Computed values

LaIrZn in P-6m2, +2.4% axial strain in the [1-100] direction by DFT-LDA => volume 21 Å³/atom
beta-GaSe in P63/mmc by PET-OMat-S+D3(BJ) (machine-learned potential) (remark: without LO-TO splitting) => highest zone-center phonon 300 cm-1 [measured: highest zone-centre phonon = 306.4 cm⁻¹ (hexagonal layered (beta), single crystal, Raman scattering)]
stannite Cu2CdSnS4 in I-42m, +1.2% uniaxial strain along [001] by PET-OMAD-S (machine-learned potential) => volume 21 Å³/atom
ordered CdS0.25Se0.75 in Pmn21 by DFT-LDA (remark: doubtful: it includes the strain energy of another functional's geometry) => formation energy -0.6 eV/atom
ordered Ge0.3Si0.7 in R3m, +1.5% equibiaxial strain in (0001) by r²SCAN-L => calculated smallest direct gap 1.014 eV
ordered K0.5Li0.5MgBi in P4mm by DFT (PBEsol) => volume 31 Å³/atom
AlBNSb in Pmm2 by HISS+SOC => calculated band gap 0.0 eV
Cd2Zn4SeTe5 in P3m1 by TASK => calculated band gap 1.5 eV
Mg3SSe2 in Immm, -2% biaxial strain in the (001) plane by r2SCAN meta-GGA => lowest optical phonon at the zone centre (negative if imaginary) 113.4 cm⁻¹, mean lattice thermal conductivity at 300 K 8.069 W/(m K), mean lattice thermal conductivity at 300 K with a single isotope of each element 8.276 W/(m K)
ordered HfSn0.5Ge0.5O4 in Cmm2 by DFT (PBEsol) => static dielectric constant 23
ZrMo2O8 in C2/m by r²SCAN+D3(BJ) (remark: doubtful: two programs disagree under rVV10) => lattice constant c 5.490 Å
TiVSi2 in Immm by MACE-MPA-0 (machine-learned potential) (remark: without LO-TO splitting) => highest zone-center phonon 385 cm-1
EuLaZn3In in P3m1 by HSE06 hybrid DFT => bulk modulus 41 GPa
Y2LaSi6 in P6/mmm by DFT (PBEsol) => bulk modulus 90 GPa
Pb5Se4Te in Immm by rev-vdW-DF2 => hole mass (harmonic mean over directions) 0.115 m_e
Co2AuCu in P4/mmm by DFT (PBEsol) => bulk modulus 196 GPa
YLu3Sb2S2 in Cm by optPBE-vdW (remark: doubtful: it includes the strain energy of another functional's geometry) => formation energy -1.5 eV/atom
FeS in P4/nmm, -1% axial strain in the [100] direction by DFT-LDA (remark: without LO-TO splitting) => highest zone-center phonon 437 cm-1
Sc3Ni2Zn in P4/mmm by r2SCAN meta-GGA => density of states within about 0.2 eV of the Fermi level 0.596 states/eV per atom
IrSiGe in Pmn21 by HSE12s => volume 16 Å³/atom
ordered Ba0.5Sr0.5F in C2/m by rev-vdW-DF2 => density of states within about 0.4 eV of the Fermi level 0.377 states/eV per atom
V2Sn in I4/mmm, -2% equibiaxial strain in (100) by PET-OMat-S (machine-learned potential) (remark: without LO-TO splitting) => highest zone-center phonon 277 cm-1
ordered Mg0.5Zn0.5Te in P-4m2, -1.2% axial strain in the [001] direction by DFT (PBEsol) => calculated band gap 1.5 eV
CsCaLaCl6 in P312, on the lattice of CsCaLaBr6 by r2SCAN meta-GGA (remark: without LO-TO splitting) => highest zone-center phonon 228 cm-1